Formula, Space group, System, Theory, Cell volume per atom [Å^3/atom], experimental value
rock-salt SnSb, -, -, PBE, 30, volume = 28.79 Å³/atom (diffraction)
Au2HgIn, P-6m2, at 0.5 GPa, CHGNet 0.3.0 (machine-learned potential), 23, -
tetragonal Ag1 La1 O6 Ti2, P4/mmm, -, PBE, 12, -
CrMnO4, Cmmm, at 10 GPa, PET-OMat-S (machine-learned potential), 9, "CrMnO4 (Cmcm) at ambient pressure: volume = 12.84 Å³/atom (298 K, diffraction)"
orthorhombic B1 N2 Sc1, Pna21, -, PET-OMAD-S (machine-learned potential), 9, -
trigonal ordered Ge0.5625Si0.4375, P3m1, -, Tersoff (force field), 21, -
Ca2PI, R-3m, -, PBE, 30, volume = 29.75 Å³/atom (diffraction)
orthorhombic Si4 Ta1 Ti2 Zr1, Pmmm, -, PET-OMat-S (machine-learned potential), 16, -
monoclinic Ag1 Cu1 S2, P21/c, +0.75% biaxial strain in the (001) plane, PBE, 20, -
Hf2TiN3, C2/m, -, PET-OMat-S (machine-learned potential), 11, -
hexagonal C1 Zr1, P63/mmc, -, PET-OMat-S (machine-learned potential), 13, "C1 Zr1 (Fm-3m): volume = 12.98 Å³/atom (298 K, diffraction)"
Cd3SeTe2, Imm2, -, LDA, 31, -
BiAlO3, R3m, -, PBEsol, 11, -
orthorhombic O4 Ru1 V1, Cmmm, -, PBEsol, 10, -
orthorhombic Ge3 Ni1 Ru5 Si3, Imm2, +2.4% uniaxial strain along [010], PET-OMAD-S (machine-learned potential), 13, -
hexagonal Co7 Fe1, P-6m2, +1.6% biaxial strain in the (0001) plane, PBEsol, 11, -
elpasolite Cs2LiLaCl6, Fm-3m, -, PBE, 32, -
monoclinic ordered CGe0.5Si0.5, C2/m, -, PBE, 11, -
trigonal Ge2 In1 Sb1 Te5, P3m1, -, rev-vdW-DF2, 30, -
MnCuCd2, P4/mmm, -, PBEsol, 16, -
tetragonal Ca1 Co1 O2, P4/mmm, -, PBE, 12, -
tetragonal Cu3 Fe1 Mn1 Ni3, P-4m2, -, PBEsol, 11, -
monoclinic ordered Ge0.75Sn0.25O2, P2/m, -, r2SCAN, 10, -
tetragonal Co2 Sn1 Zn1, P4/mmm, spins alternating (100) planes, PBEsol, 13, -